Computed values

formula & symmetry & method & cell parameter a [Å] & lattice parameter b [Å] & c-axis lattice parameter [Å] & experimental value \\
\hline
Be2(BO3)(OH) & Pbca & BLYP & 4.481 & 10.037 & 12.409 & a = 4.43, b = 9.776, c = 12.194 Å (diffraction, on the paper's own axes) \\